Calculated properties

[PBEsol] ordered Hf0.25Zr0.25Ti0.5O2 (space group #6): cell volume per atom = 18.3 A^3/atom
[PBE+U] Ba4AgV3O12 (space group Im-3m): cell volume per atom = 13.6 A^3/atom
[PET-OMAD-S (machine-learned potential)] C3Hf2Zr (space group #164): cell volume per atom = 12.4 A^3/atom
[PBE] Cu3InO2 (space group #51), at 8 GPa: cell volume per atom = 13.6 A^3/atom
[PBE+D3(BJ)] ordered W0.5Mo0.5Se2 (space group #187), -1.2% biaxial strain in the (0001) plane: cell volume per atom = 19.4 A^3/atom
[SCAN] Cl2Mg (space group #136): cell volume per atom = 21.5 A^3/atom; vs expt.: Cl2Mg (P-3m1): volume 22.68 Å³/atom (diffraction)
[rVV10] WMo3SeTe7 (space group P3m1), -1.5% biaxial strain in the (0001) plane: cell volume per atom = 25.3 A^3/atom
[MACE-MPA-0 (machine-learned potential)] AlN, -0.5% biaxial strain in the (10-10) plane: cell volume per atom = 10.6 A^3/atom; vs expt.: unstrained AlN (P63mc): volume 10.43 Å³/atom (diffraction)
[PET-OMAD-S (machine-learned potential)] PbZn5 (space group #155): cell volume per atom = 18.2 A^3/atom
[vdW-DF-cx] tetragonal CaSi2: cell volume per atom = 20.5 A^3/atom; vs expt.: CaSi2 (P-3m1): volume 22.25 Å³/atom (diffraction)
[GFN1-xTB (tight binding)] ordered Sn0.25Ge0.625Si0.125 (space group #156): cell volume per atom = 25.8 A^3/atom
[r2SCAN+D3(BJ)] AlAs4BGa2 (space group #156), -3% uniaxial strain along [1-100]: cell volume per atom = 19.9 A^3/atom